Calculated properties

At the r2SCAN level, the (041) surface plane of YNiIn<sub>2</sub> intermetallic [Cmcm, no. 63] (no spin) shows a WF of 3.78 eV.
According to r2SCAN, the gadolinium telluride Gd<sub>4</sub>Te<sub>7</sub> [Pban, no. 50] has a mean atomic volume of 30.8 Å^3/atom.
According to r2SCAN+rVV10, the (021) surface plane of sodium palladium selenide Na<sub>2</sub>PdSe<sub>2</sub> [Cmc2<sub>1</sub>, no. 36] has a surface formation energy of 0.50 J m-2.
According to PBEsol, Zr3Ni4As4 [Pm] has a shear modulus of 71 GPa and a modulus of elasticity of 183 GPa.
According to r2SCAN, the (031) surface plane of yttrium germanide Y<sub>3</sub>Ge<sub>5</sub> [Fdd2, no. 43] has a surface formation energy of 0.85 J m-2.
According to the Wannier-Mott model (on r2SCAN's masses and permittivity), the zinc selenide ZnSe (remark: by the Wannier-Mott model) has a computed excitonic binding energy entering the optical bandgap of 0.03 eV.
According to Boltzmann equation in the hybrid HSE06, 8H-ZnS has a ratio of coherences' conductivity κ<sub>C</sub> to total lattice thermal conductivity at 300 K (Boltzmann equation, HSE06) of 1.35 %, a HSE06 Boltzmann-transport lattice thermal conductivity anisotropy (highest/lowest direction) at 300 K of 1.35, a phonon thermal conductivity κ<sub>ph</sub> at 300 K in the direction of poorest heat conduction, calculated with HSE06 of 23.3 W/m·K and a mean relative phonon linewidth at 300 K (BTE, HSE06) of 1.93 %.
At the r2SCAN level, CaCrO3 [Pnma] shows a bulk modulus K of 196 GPa. In experiments on it, the bulk modulus is 189 GPa (perovskite, 298 K, high-pressure x-ray diffraction).
At the r2SCAN+rVV10 level, CuCaSF [P4/nmm, no. 129] shows a shear modulus of 43 GPa and a modulus of elasticity of 111 GPa.
According to r2SCAN+U, the calcium magnesium oxide CaMgO<sub>2</sub> [R-3m, no. 166] has a computed smallest valence-to-conduction band separation at the same k-point of 5.20 eV.
According to r2SCAN, wadsleyite (Mg<sub>2</sub>SiO<sub>4</sub>) [Imma, no. 74] has a lattice thermal conductivity along the most conductive direction at 300 K (BTE, r2SCAN) of 24.45 W/m·K and a r2SCAN isotope effect P = (κ<sub>pure</sub> − κ<sub>nat</sub>)/κ<sub>nat</sub> on the lattice thermal conductivity at 300 K of 1.96 %.
At the r2SCAN level, UTi<sub>3</sub>Tc<sub>4</sub> intermetallic [Pmmm, no. 47] shows a calculated density of 10.22 g/cm3, a decomposition energy ΔE<sub>d</sub> (compound minus competing phases) of 50 meV atom⁻¹, an E<sub>coh</sub> per atom of 6.04 eV atom⁻¹ and a total density of states (TDOS) at E<sub>F</sub> of 0.82 per eV per atom.
At the AMSET without the carriers' screening of phonons (r2SCAN's bands fitted to HSE06's, with spin-orbit coupling) level, the lanthanum yttrium sulfide LaY<sub>3</sub>S<sub>6</sub> [P2<sub>1</sub>/m, no. 11] shows an electron mobility at 600 K (AMSET) of 9 cm²/Vs, a (S²σ)_max (n-type, T = 600 K, AMSET) of 2.7 μW/(cm K²), an AMSET-predicted Seebeck coefficient α at 600 K for 10¹⁹ cm⁻³ electron doping of -327 μV K⁻¹, a maximum n-type thermoelectric figure of merit at 600 K for an assumed κ<sub>L</sub> of 0.15, a μ<sub>e</sub> (AMSET, 600 K, second-best axis) of 8 cm²/Vs and a 1/τ<sub>POP</sub> (electrons, pure crystal, 600 K) of 269.9 per ps.
According to GW (G0W0@r2SCAN), defect chalcopyrite CdAl2Te4 [I-4] (start: r²SCAN) has a computed band gap of 3.08 eV.
According to r2SCAN, BaBi2O6 [P-31m] has a calculated density of 6.88 g/cm3, a decomposition energy ΔE<sub>d</sub> (compound minus competing phases) of -10 meV atom⁻¹ and an E<sub>coh</sub> per atom of 4.12 eV atom⁻¹.
According to r2SCAN, B3 MgTe has a heat of formation of -1.06 eV atom⁻¹. Experimentally, MgTe (P63mc) has a formation enthalpy of -208 kJ/mol (powder, tabulated experimental enthalpy).
According to strained cells' levels (r2SCAN, without spin-orbit coupling), spinel Mg<sub>2</sub>GeO<sub>4</sub> has a DP constant for holes of 1.8 eV.
At the derived from AMSET without the carriers' screening of phonons (r2SCAN's bands fitted to HSE06's, with spin-orbit coupling), and from the phonons' Boltzmann equation (r2SCAN+rVV10) level, Mg<sub>3</sub>Te<sub>2</sub>Se [Cmc2<sub>1</sub>, no. 36] (temperature: 300) shows a dimensionless figure of merit at 600 K, optimized over hole concentration, with the phonon thermal conductivity scaled from 300 K of 0.086.
At the r2SCAN level, sodalite-type Al<sub>6</sub>Ca<sub>4</sub>O<sub>12</sub>S [I-43m, no. 217] shows a net magnetic moment μ of 0.00 μB/atom.
According to r2SCAN+rVV10, CsPrMnTe3 [Cmcm] (remark: without scattering by spins) has a lattice thermal conductivity along the a axis at 300 K from the Boltzmann transport equation with r2SCAN of 1.57 W/m·K, a lattice thermal conductivity along the b axis at 300 K (BTE, r2SCAN) of 0.42 W/m·K, a κ<sub>L</sub> along c at 300 K (r2SCAN-BTE) of 1.03 W/m·K, an isotope-pure κ<sub>ph</sub> at T = 300 K, averaged over directions (BTE, r2SCAN) of 1.01 W/m·K and a lattice thermal conductivity along the most conductive direction at 300 K (BTE, r2SCAN) of 1.57 W/m·K.
At the phonons alone in r2SCAN, at 300 K level, the scandium nitride Sc<sub>6</sub>N<sub>5</sub> [C2/m, no. 12] shows an electron MFP at 300 K from r²SCAN of 14.4 nm.
According to r2SCANh, the zinc oxide ZnO has a computed band gap of 2.15 eV. When it is measured, the band gap is 3.3 eV (298 K).
At the r2SCAN level, the (611) surface plane of Ca<sub>4</sub>Bi<sub>3</sub> intermetallic [I-43d, no. 220] shows a surface formation energy of 0.58 J m-2.
According to Boltzmann equation in r2SCAN+rVV10, ordered ZnTe<sub>0.25</sub>S<sub>0.75</sub> [R3m, no. 160] has an off-diagonal share of the lattice thermal conductivity at 300 K from r2SCAN Boltzmann transport of 2.00 %, a highest-to-lowest directional ratio of lattice thermal conductivity κ<sub>l</sub> at 300 K obtained by solving the BTE with r2SCAN force constants of 1.43, a minimum principal component of κ<sub>ph</sub>(300 K) from the BTE at the r²SCAN level of 8.93 W/m·K, a mean relative phonon linewidth at 300 K (BTE, r2SCAN) of 1.80 %, an average κ<sub>L</sub> at 300 K (BTE, r2SCAN) of 11.49 W/m·K and an orientationally averaged lattice contribution to the thermal conductivity for a crystallite size of 20 nm at 300 K (vdW-corrected r2SCAN) of 2.66 W/m·K.
At the r2SCAN level, the (0001) surface plane of Ta<sub>2</sub>Ni<sub>3</sub>Ga intermetallic [P6<sub>3</sub>/mmc, no. 194] shows a WF of 4.28 eV.
According to r2SCAN+rVV10, CaAl2Se2S2 [R-3m] has an interband spacing to the next-higher band at the electron band edge of 0.48 eV, a minimum splitting between the top two valence bands near the VBM of 0.00 eV, a m<sub>h</sub>* along the lightest direction of 1.12 m₀, a depth of the highest opposite-spin valence state below the valence band maximum of 0.00 eV and an energy separation between the highest and second-highest valence bands at the VBM k-point of 0.00 eV.
At the r2SCAN+DMFT at 600 K with a fixed double counting, paramagnetic, with an assumed rate for phonons level, Fe<sub>5</sub>Zn<sub>4</sub> intermetallic [I4/mmm, no. 139] shows a ρ(T = 600 K) calculated within DMFT of 129 μΩ cm and a thermoelectric power calculated within DMFT at 600 K of -4.9 μV K⁻¹.
According to r2SCAN+U, CoZn<sub>2</sub>TeO<sub>6</sub> [C2/c, no. 15] has a lowest optical phonon frequency at Γ of 86 cm⁻¹.
At the Boltzmann equation in r2SCAN+rVV10 level, Y2SnTe [P4/mmm] (remark: without scattering by electrons; metallic, and in good metals electrons carry most of the heat; the lattice part leaves out scattering by electrons, so may be too high) shows a highest-to-lowest directional ratio of lattice thermal conductivity κ<sub>l</sub> at 300 K obtained by solving the BTE with r2SCAN force constants of 1.06, a minimum principal component of κ<sub>ph</sub>(300 K) from the BTE at the r²SCAN level of 26.78 W/m·K and an average κ<sub>L</sub> at 300 K (BTE, r2SCAN) of 27.36 W/m·K.
According to Boltzmann equation in the hybrid HSE06, cubic BP has a ratio of coherences' conductivity κ<sub>C</sub> to total lattice thermal conductivity at 300 K (Boltzmann equation, HSE06) of 0.11 %, a HSE06 Boltzmann-transport lattice thermal conductivity anisotropy (highest/lowest direction) at 300 K of 1.00, a κ<sub>L</sub> along the lowest-κ direction at 300 K (HSE06, BTE) of 555.52 W/m·K, a mean relative phonon linewidth at 300 K (BTE, HSE06) of 0.14 % and an average lattice thermal conductivity at 300 K (HSE06) of 555.5 W/m·K. Experiment gives it a thermal conductivity of 490 W/(m K) (295 K, time-domain thermoreflectance).
According to r2SCAN, NbNiAs [Pnma] has a heat of formation of -0.59 eV atom⁻¹.
At the r2SCAN level, SrPt3O6 [Cmmm] shows a shear modulus of 65 GPa and a modulus of elasticity of 176 GPa.